Simulation summary

Task: estimate the PET-OMAD-S (machine-learned potential) result for C-type Sc₂O₃ (+2.25% [001]/[110] shear strain).
Answer: strain energy per atom 1.585 meV/atom and shear stress component 1.921 GPa

Task: estimate the PBEsol result for a freestanding sheet of W₂S₃Se (remark: doubtful).
Answer: VBM depth below vacuum 5.76 eV

Task: estimate the SevenNet-0+D3(BJ) (machine-learned potential) result for orthorhombic Hf₂MgO₅ [Cmcm].
Answer: average volume per atom 13.3 Å3/atom

Task: estimate the PET-OMAD-S (machine-learned potential) result for orthorhombic Ni₃PtSi₄ [Cmc2₁] (-0.8% strain applied along the [010] axis).
Answer: average volume per atom 12.6 Å3/atom

Q: What does rev-vdW-DF2 give for trigonal ReSnSe₄ [P3m1] (under 0.5 GPa)?
A: The lattice parameter a is 3.683 Å, the unit-cell edge length c is 11.85 Å, the ρ_calc is 7.407 g cm⁻³, the nearest-neighbor distance averaged over all atoms is 2.628 Å, the smallest first-neighbour distance of tin is 2.694 Å and the maximum first-shell Sn–neighbour separation r_max is 2.700 Å.

Q: What does PBE give for beta-FeB [Pnma] (-1% biaxial strain in the (001) plane)?
A: The near-Fermi-level density of states (DOS, window half-width ≈ 0.2 eV) is 0.801 states/eV per atom, the electron spin polarization in an energy window around EF is -72.44 %, the largest on-site spin moment is 1.220 μ_B, the strain energy per atom is 2.617 meV/atom and the average of the two in-plane principal stresses (tension taken as positive) is -5.135 GPa.
As measured, unstrained FeB (Pnma) has an ordered moment of 1.1 μB (for Fe, 4 K, magnetisation).

Q: What does PBEsol give for delta-Ni₂Si?
A: The near-Fermi-level density of states (DOS, window half-width ≈ 0.4 eV) is 0.413 states/eV per atom.

Task: estimate the PBE+D3 result for rhombohedral SnCdO₃.
Answer: calculated minimum direct band gap 1.230 eV
Experimentally, it has a band gap of 3.07 eV (ilmenite).

Task: estimate the LDA result for tetragonal MoWO₆ [P4/mmm] (under 12 GPa) (remark: doubtful).
Answer: near-Fermi-level density of states (DOS, window half-width ≈ 0.2 eV) 0.084 states/eV per atom

Q: What does WC give for bcc W?
A: The average volume per atom is 15.8 Å3/atom.
Experimentally, it has a volume of 15.85 Å³/atom (298 K, diffraction).

Q: What does r2SCAN give for monoclinic Si₂GeO₆ [C2] (remark: doubtful)?
A: The hole effective mass (harmonic mean over directions) is 3.445 m_0.

Q: What does PET-MAD-S 1.6+D3(BJ) (machine-learned potential) give for trigonal Ga₄TeSeS₂ [P3m1]?
A: The VRH shear modulus G is 20.69 GPa, the polycrystalline Young's modulus (Hill) is 51.28 GPa, the elastic modulus C11 is 97.50 GPa, the elastic modulus C12 is 25.67 GPa, the elastic modulus C13 is 10.87 GPa and the elastic modulus C33 is 39.12 GPa.